With hybrid DFT (HSE06), we obtain for NbVC$_2$ (space group #59) (superlattice, 4/4 stacking) a V/N of 9.9 Å3/atom.
With r²SCAN+rVV10, we obtain for MgMnW2O8 (space group P2, #3) (superlattice with 1/1 periodicity) (remark: not the ground state) a V/N of 11.0 Å3/atom.
With hybrid DFT (HSE06), we obtain for rocksalt lead(II) selenide a V/N of 29.4 Å3/atom. As measured, it has a volume of 28.45 Å³/atom (120 K, diffraction).
Calculations on Ag$_6$InSn (space group #65) (superlattice, 1/1 stacking) with DFT (PBEsol) yield a V/N of 17.9 Å3/atom.
With DFT (PBEsol), we obtain for Hf$_2$CrCd (space group #123) a V/N of 18.3 Å3/atom.
With DFT (r2SCAN), we obtain for CoVSe3 (space group P21/m) a V/N of 17.6 Å3/atom.
With DFT (r2SCAN), we obtain for Ta$_2$AsP (space group #25) (superlattice, 2/2 stacking) a V/N of 16.6 Å3/atom.
With PET-OMat-S (machine-learned potential), we obtain for AuCuAgS2 (space group Pmmn) (2 + 2 superlattice) a V/N of 19.4 Å3/atom.